Simulation summary

ScInN2 in R-3m / DFT-PBE / unit-cell edge length a: 3.280 Å / c-axis lattice parameter: 15.74 Å
CoPtO₂ in R3̄m, rhombohedral / DFT-PBEsol / unit-cell edge length a: 2.807 Å / c-axis lattice parameter: 17.75 Å [observed: a = 2.823, c = 17.808 Å (delafossite, hexagonal setting, powder XRD)]
GaInSbAs in R3m, rhombohedral, Cd_{In}, substitution level 1/7 / DFT-r2SCAN / unit-cell edge length a: 4.286 Å / c-axis lattice parameter: 21.64 Å / average distance from the dopant site to its 4 nearest neighbors: 2.704 Å / atomic volume change ΔΩ/Ω_0: -0.870 %
palladium disulfide in Pbca, orthorhombic, Cu_{Pd}, substitution level 1/8 / PBE+D3(BJ) / unit-cell edge length a: 5.583 Å / lattice constant b: 5.625 Å / c-axis lattice parameter: 6.685 Å / average distance from the dopant site to its 4 nearest neighbors: 2.352 Å / atomic volume change ΔΩ/Ω_0: -3.932 %
cubic Laves phase Ir₂Y, Ni_{Ir}, substitution level 1/16 / DFT-PBEsol / unit-cell edge length a: 7.470 Å / average distance from the dopant site to its 6 nearest neighbors: 2.595 Å / atomic volume change ΔΩ/Ω_0: -1.002 %
NiAs-type platinum monobismuthide / DFT-PBEsol / unit-cell edge length a: 4.362 Å / c-axis lattice parameter: 5.485 Å [observed: a = 4.315, c = 5.49 Å (NiAs type)]
AlGaPAs in Cm, monoclinic / DFT-PBEsol / unit-cell edge length a: 6.809 Å / lattice constant b: 3.932 Å / c-axis lattice parameter: 6.815 Å / mass density: 3.911 g/cm³ / nearest-neighbor distance averaged over all atoms: 2.388 Å / Ga–neighbour distance averaged over the 4 closest atoms: 2.406 Å
ScAl3O6 in P-3m1, Sn substituting for Al (6-fold site), 16.7% Sn / DFT-PBEsol / unit-cell edge length a: 3.185 Å / c-axis lattice parameter: 11.78 Å / average distance from the dopant site to its 6 nearest neighbors: 2.228 Å / atomic volume change ΔΩ/Ω_0: 6.314 %
PbAu₂P₂ in Cmcm, orthorhombic, S_{P}, substitution level 1/12 / DFT-PBE / unit-cell edge length a: 3.299 Å / lattice constant b: 11.56 Å / c-axis lattice parameter: 11.38 Å / average distance from the dopant site to its 4 nearest neighbors: 2.368 Å / atomic volume change ΔΩ/Ω_0: 0.194 %
Sn₃TiO₈ in Immm, orthorhombic, Al_{Sn} (site 2 of 2), 16.7% Al-doped / DFT-PBE / unit-cell edge length a: 6.271 Å / lattice constant b: 6.689 Å / c-axis lattice parameter: 6.727 Å / average distance from the dopant site to its 6 nearest neighbors: 1.976 Å / atomic volume change ΔΩ/Ω_0: -2.892 %
distrontium cuprate in Immm, orthorhombic / DFT-PBE / unit-cell edge length a: 3.552 Å / lattice constant b: 3.976 Å / c-axis lattice parameter: 12.71 Å / mass density: 5.307 g/cm³ / nearest-neighbor distance averaged over all atoms: 2.156 Å / separation of the closest pair of atoms: 1.967 Å [observed: a = 3.503, b = 3.916, c = 12.716 Å (diffraction, on the paper's own axes)]
GaInSc₂N₄ in R3̄m, rhombohedral, Sn_{Ga}, substitution level 1/4 / DFT-PBEsol / unit-cell edge length a: 3.184 Å / c-axis lattice parameter: 30.71 Å / average distance from the dopant site to its 6 nearest neighbors: 2.210 Å / atomic volume change ΔΩ/Ω_0: 1.620 %